Calculated properties

compound  symmetry  theory  result  experiment
In$_4$O$_9$Sr$_3$  R32  r2SCAN  theoretical density 6.130 g/cm3; average nearest-neighbor distance 2.211 Å; unit cell dimension a 5.789 Å; cell parameter along the c axis 24.25 Å; mean interatomic distance between strontium and its 3 nearest neighbouring atoms 2.495 Å  -
Ga$_2$HfScTa$_2$  Imma  r2SCAN  theoretical density 10.59 g/cm3; average nearest-neighbor distance 2.795 Å; unit cell dimension a 5.525 Å; b 5.531 Å; cell parameter along the c axis 14.88 Å; mean interatomic distance between scandium and its 9 nearest neighbouring atoms 3.011 Å  -
AgCOsY$_2$  P4/mmm  r2SCAN  theoretical density 8.380 g/cm3; average nearest-neighbor distance 2.406 Å; unit cell dimension a 4.995 Å; cell parameter along the c axis 3.874 Å; ⟨d⟩ from the Os site to its 2 NNs 1.937 Å  -
AgGaSTe  I2$_1$2$_1$2$_1$  r2SCAN  theoretical density 5.450 g/cm3; average nearest-neighbor distance 2.463 Å; unit cell dimension a 5.864 Å; b 6.279 Å; cell parameter along the c axis 11.16 Å; ⟨d⟩ from the Ga site to its 4 NNs 2.461 Å  -
CoMn  Pm-3m  r2SCAN  theoretical density 8.248 g/cm3; average nearest-neighbor distance 2.460 Å; unit cell dimension a 2.841 Å; ⟨d⟩ from the Co site to its 8 NNs 2.460 Å  -
PtS$_2$Se$_2$W  C2/m  r2SCAN+rVV10  theoretical density 8.065 g/cm3; average nearest-neighbor distance 2.441 Å; unit cell dimension a 12.58 Å; b 3.485 Å; cell parameter along the c axis 6.309 Å; lattice angle β of the conventional cell 116.5 °  -
I$_6$K$_2$RbY  R3  r2SCAN  theoretical density 3.405 g/cm3; average nearest-neighbor distance 3.195 Å; unit cell dimension a 8.687 Å; cell parameter along the c axis 22.70 Å; ⟨d⟩ from the Rb site to its 6 NNs 3.642 Å  -
Ca$_2$CdTe$_6$Zn$_3$  P3m1  r2SCAN  theoretical density 4.675 g/cm3; average nearest-neighbor distance 2.764 Å; unit cell dimension a 4.514 Å; cell parameter along the c axis 23.24 Å; ⟨d⟩ from the Ca site to its 4 NNs 2.996 Å  -
BaBeGeO$_4$  Cm  r2SCAN  theoretical density 4.649 g/cm3; average nearest-neighbor distance 1.785 Å; unit cell dimension a 8.914 Å; b 5.396 Å; cell parameter along the c axis 5.078 Å; lattice angle β of the conventional cell 124.1 °  -
Br$_6$PdPt  R$\bar{3}$  r2SCAN  theoretical density 6.321 g/cm3; average nearest-neighbor distance 2.535 Å; unit cell dimension a 6.340 Å; cell parameter along the c axis 17.68 Å; ⟨d⟩ from the Pd site to its 6 NNs 2.600 Å  -
GeO$_6$SrTe  P312  r2SCAN  theoretical density 5.244 g/cm3; average nearest-neighbor distance 1.977 Å; unit cell dimension a 5.079 Å; cell parameter along the c axis 5.440 Å; ⟨d⟩ from the Ge site to its 6 NNs 1.904 Å  a = 5.066 Å (X-ray diffraction)
HgMgTe$_5$Zn$_3$  R3m  r2SCAN  theoretical density 5.688 g/cm3; average nearest-neighbor distance 2.682 Å; unit cell dimension a 4.429 Å; cell parameter along the c axis 54.60 Å; ⟨d⟩ from the Te site to its 4 NNs 2.720 Å  -